Simulation summary

Crystal & Space group & Case & expt. & Method & Remark & Result \\
\hline
Ruddlesden-Popper barium orthostannate & I4/mmm, No. 139 & ε$_{biax}$ = -3.6% in the (001) plane & unstrained Ba2SnO4 (I4/mmm): volume 16.17 Å³/atom (diffraction) & PBE & - & volume 16.2 Å³/atom \\
FeMo$_3$N$_4$ & P2/m, No. 10 & uniaxial strain ε = -1.5% along [010] & - & RPBE & - & net magnetic moment 0.38 μB/atom \\
GeBiSb$_3$Te$_7$ & P3m1, No. 156 & - & - & rVV10 & without LO-TO splitting & highest zone-center phonon frequency 156 cm-1 \\
Al$_5$AuW$_2$ & P4/mmm, No. 123 & - & - & SCAN & doubtful & density of states within about 0.2 eV of the Fermi level 0.163 states/eV per atom \\
ZnCr2O4 & Fd-3m & +2.4% biaxial strain in the (001) plane, other dimensions held & - & r2SCANh & not the ground state & net magnetic moment 0.86 μB/atom \\
SnZnAc$_2$ & Fm$\bar{3}$m, No. 225 & ε$_{biax}$ = -1% in the (001) plane & - & MACE-MPA-0 (machine-learned potential) & - & energy relative to the unstrained cell 0.728 meV/atom; mean in-plane stress, positive in tension -0.349 GPa \\
CoAg & Pmmn, No. 59 & fixed AgAl cell & - & PBEsol & - & net magnetic moment 0.88 μB/atom \\
YZnNa$_3$Se$_4$ & P$\bar{4}$3m, No. 215 & - & - & r2SCAN & - & volume 27.7 Å³/atom \\